Calculated properties

Task: estimate the DFT (PBEsol) result for LiBiS2 (P4/mmm) (+1.5% biaxial strain in the (001) plane).
Answer: volume 21.7 Å³ per atom

Q: What does optB88-vdW give for monoclinic PtWSe4 (P2/m) (at 1.5 GPa)?
A: The volume is 21.9 Å³ per atom.

Task: estimate the r2SCAN meta-GGA result for orthorhombic Nb2Pd3Se8 (Pbam) (-2% biaxial strain in the (001) plane).
Answer: volume 22.6 Å³ per atom

Q: What does DFT-LDA give for Ba2SrCaTi4O12 (I4/mmm) (+1% biaxial strain in the (110) plane)?
A: The volume is 11.9 Å³ per atom.

Q: What does DFT (PBEsol) give for rhombohedral FeBi2ScO6 (R3) (-0.5% biaxial strain in the (0001) plane)?
A: The volume is 12.9 Å³ per atom.

Q: What does DFT-LDA give for cubic SnCs2I6 (Fm-3m) (-1% uniaxial strain along [001])?
A: The volume is 40.4 Å³ per atom.
In the lab, unstrained SnCs2I6 (Fm-3m) shows a volume of 43.67 Å³/atom (293 K, diffraction).

Q: What does MACE-MPA-0 (machine-learned potential) give for monoclinic Ru2O3 (C2/c)?
A: The volume is 10.6 Å³ per atom.

Task: estimate the SevenNet-0 (machine-learned potential) result for monoclinic Cs2Ge2Cl3Br3 (Cm) (+2.4% biaxial strain in the (001) plane).
Answer: volume 38.8 Å³ per atom